| Crystal | Space group | Case | Method | Result | expt. |
|---|---|---|---|---|---|
| Mg2Al2S3Te2 | P-3m1 | - | MACE-MPA-0+D3(BJ) (machine-learned potential) | G$_{VRH}$ 19.02 GPa; Hill-averaged Young's modulus 49.23 GPa; elastic stiffness coefficient c$_{11}$ 87.57 GPa; elastic stiffness coefficient c$_{12}$ 34.37 GPa; elastic stiffness coefficient c$_{13}$ 15.07 GPa; elastic stiffness coefficient c$_{33}$ 64.15 GPa | - |
| IrCuZnGa | I$\bar{4}$m2, tetragonal | +2.4% biaxial strain in the (001) plane, other dimensions held | TASK | DOS near E$_F$ (about ±0.2 eV) 0.305 states/eV per atom; ⟨v$_F$⟩ 7.785 10⁵ m/s | - |
| LaLuO$_3$ | R$\bar{3}$c, rhombohedral | - | HSE06 | calculated energy band gap 5.67 eV | LaLuO3 (Pnma): optical gap = 5.6 eV (at an unstated temperature, on a single crystal) |
| YMnPtP2 | I-4m2 | - | N12-SX | DOS near E$_F$ (about ±0.2 eV) 0.250 states/eV per atom | - |